KGaH2 (Cmcm) was studied in PBEsol (remark: doubtful), where its static permittivity equals 9.9. Within SCAN+rVV10, Zr2WSi6 (C222) (on the lattice of Ta2WSi6) is found to have a density of states within about 0.2 eV of the Fermi level of 0.214 states/eV per atom. Within r2SCAN+D3(BJ), ordered PtS0.75Se1.25 (P3m1) (+2% (0001) biaxial strain) is found to have a density of states within about 0.4 eV of the Fermi level of 0.212 states/eV per atom, an energy relative to the unstrained cell of 9.184 meV/atom and a mean in-plane stress, positive in tension of 3.667 GPa. CuRbTe (P-6m2) was studied in PBEsol, where its mean electron mass equals 0.10 electron masses. CaIr2PSi (I4mm) was studied in r2SCAN, where its density of states within about 0.2 eV of the Fermi level equals 0.279 states/eV per atom, its Drude plasma energy (mean over directions) equals 3.976 eV, its Drude plasma energy (in the basal plane) equals 3.735 eV, its Drude plasma energy (along c) equals 4.419 eV, its resistivity times mean free path, ρλ (mean over directions) equals 19.68 10⁻¹⁶ Ω m² and its resistivity times mean free path, ρλ (in the basal plane) equals 21.54 10⁻¹⁶ Ω m². Within r2SCAN, Ag2CO3 (P2_1/m) (at 7.5 gigapascals) (remark: without LO-TO splitting) is found to have a top optical phonon of 1561 cm⁻¹. Within PBEsol, AlN2Y (P2/m) is found to have a transverse speed of sound in a polycrystal of 4.661 km/s and an elastic Debye temperature of 681.4 K. Within HSE06, Co2Ta3W (Fmm2) (-1.5% (001) biaxial strain) (remark: without LO-TO splitting) is found to have a top optical phonon of 376 cm⁻¹. Cu4InSn (F-43m) was studied in r2SCAN, where its density of states within about 0.2 eV of the Fermi level equals 0.230 states/eV per atom. HfO2 (Pbcn) was studied in rev-vdW-DF2, where its volume equals 12.1 Å³ per atom. When HfO2 (P21/c) is measured, the volume is 11.53 Å³/atom (diffraction). Within r2SCAN, ordered Mg0.5Cd0.5SiP2 (I-4) is found to have a bulk modulus of 82 GPa. thortveitite-type In2O7Si2 (-2% [001] uniaxial strain) was studied in PET-MAD-S 1.6 (machine-learned potential), where its energy relative to the unstrained cell equals 2.201 meV/atom and its uniaxial stress, positive in tension equals -2.880 GPa. Within LDA, ordered Cd0.6Zn0.4Se0.2Te0.8 (I-4m2) is found to have a lowest optical phonon at the zone centre (negative if imaginary) of 18.79 cm⁻¹. Within PBEsol, HgS3Zn2 (I2_12_12_1) is found to have an energy of formation of -0.47 eV per atom. Zr2Ag3Ge (Pmm2) was studied in MACE-MPA-0 (machine-learned potential), where its volume equals 18.9 Å³ per atom. InO (I4/mmm) was studied in LDA, where its calculated smallest direct gap equals 0.458 eV.